According to hybrid DFT (HSE06), orthoferrite SmFeO$_{3}$ (Pnma) has an a of 5.617 Å, a unit-cell edge length b of 7.694 Å and a lattice parameter c of 5.372 Å. Experiment gives it a = 5.402, b = 5.591, c = 7.711 Å (orthorhombic perovskite, 300 K, Pbnm setting, powder XRD, on the paper's own axes). At the RPBE level, FeB-type LaSi shows a magnetic moment per atom of 0.00 μB/atom. At the BLYP level, Cs$_{2}$CuNbSe$_{4}$ (Fddd) shows a calculated bandgap energy of 1.63 eV. According to r2SCAN+rVV10, NaAsS2 (P21/c) has a calculated bandgap energy of 1.53 eV. In experiments on it, the band gap is 2.23 eV. At the revPBE level, K2Cd(CN)4 (Fd-3m) shows a C$_{33}$ of 17.2 GPa, a C$_{44}$ of 3.3 GPa and a C$_{66}$ of 3.3 GPa. According to rVV10, rocksalt LiCl (Fm$\bar{3}$m) has a ΔH$_{f}$ of -2.04 eV atom⁻¹. As measured, LiCl (Fm-3m) has a formation enthalpy of -408.3 kJ/mol (at 298 K). At the vdW-DF2 level, natrotantite (Na$_{2}$Ta$_{4}$O$_{11}$) shows a ΔH$_{f}$ of -3.07 eV atom⁻¹. At the r2SCAN+D4 level, InI (Cmcm) shows a static k value of 47.2. When it is measured, the static permittivity is 26 (orthorhombic, 298 K).